Crystal	Symmetry	Case	observed	Functional	Remark	Result
Ni$_2$PAs(11$\bar{2}$0) slab	P$\bar{6}$m2	3.5 Å film	-	PET-OMat-S (machine-learned potential)	-	surface energy 0.60 J/m²
CrNb$_4$N$_5$(001) slab	I4/mmm	11.0 Å film	-	r2SCAN	not the ground state	density of states within about 0.2 eV of the Fermi level 0.404 states/eV per atom; spin polarisation near the Fermi level 15.77 %; largest spin moment on one atom 2.537 μB
α-cristobalite silicon dioxide	P4$_3$2$_1$2	-	SiO2 (quartz, P3121): band gap = 9.0 eV (approximate)	GLLB-SC	-	computed band gap 9.83 eV
Ni$_4$CoSi$_{10}$	Immm	neutral vacant silicon site ($\mathrm{Va_{Si}}$) (next to 1 Co and 3 Ni), 30-atom cell	-	r2SCAN	-	density of states within about 0.4 eV of the Fermi level 0.217 states/eV per atom
SnSSe	C2/m	2D form, 2 layers	-	HSE06	-	electron affinity 5.09 eV
Sn$_3$ZrSe$_8$	P$\bar{3}$m1	2D form, 2 layers	-	PBE+D3(BJ)	-	computed band gap 0.28 eV
NbTa$_3$Li$_2$Na$_2$O$_{12}$	R3	-	-	MACE-MPA-0 (machine-learned potential)	-	energy of formation -2.77 eV per atom
GaInAsSb	R3m	-	-	r2SCAN	-	density of states at the Fermi level 0.068 states/eV per atom
L12 PdCu3	Pm-3m	(111) surface, 4.3 Å film	-	SevenNet-l3i5 (machine-learned potential)	-	surface energy 1.25 J/m²
AlInSeTe	Pm	-	-	PET-OMat-S+D3(BJ) (machine-learned potential)	-	energy of formation -0.42 eV per atom
PdAg$_3$(111) slab	Pm$\bar{3}$m	11.8 Å film	-	AM05	doubtful: it includes the strain energy of another functional's geometry	surface energy 1.04 J/m²
CuPt-ordered AlInP$_2$	-	-	Al0.5In0.5P (alloy, F-43m): smallest direct gap = 2.69 eV (film, 5 K)	revTPSS	-	computed widest gap near the Fermi level 1.365 eV; computed gap between filled and empty levels 1.365 eV
CdHgZnTe3	Imm2	-	-	PET-MAD-S 1.6 (machine-learned potential)	-	shear modulus (Hill average) 16.24 GPa; Young's modulus (Hill average) 43.09 GPa
PtIr	R$\bar{3}$m	neutral vacant iridium site ($\mathrm{Va_{Ir}}$), 32-atom cell, Ir-rich	-	r2SCAN	doubtful	defect formation energy 1.17 eV
BN	F-43m	-	band gap = 6.4 eV (zincblende, 300 K)	mBJ	-	computed widest gap near the Fermi level 5.788 eV; computed gap between filled and empty levels 5.788 eV
lanthanum silver oxysulfide(100) slab	P4/nmm	12.3 Å film	-	PBE+D3(BJ)	-	electron affinity 2.89 eV